beta-Cu2HgI4 by r²SCAN => calculated band gap 0.88 eV; vs measured: Cu2HgI4 (I-42m): band gap 1.96 eV (film, optical measurement)
Nb3VC2N2 [P-6m2], Bi substituting for Nb (next to 3 C and 2 N), 16.7% Bi by LDA (remark: doubtful) => net spin moment of the cell 0.010 μB, largest spin moment on one atom 0.007 μB
WGeSi [Cmcm] by PBEsol => density of states within about 0.4 eV of the Fermi level 0.197 states/eV per atom
InGaAlP3 [P3m1], V_{P}[0] defect (next to 3 Al and 1 Ga), 36-atom cell, from the pure elements by PBE+D3 (remark: doubtful: it includes the strain energy of another functional's geometry) => defect formation energy 4.34 eV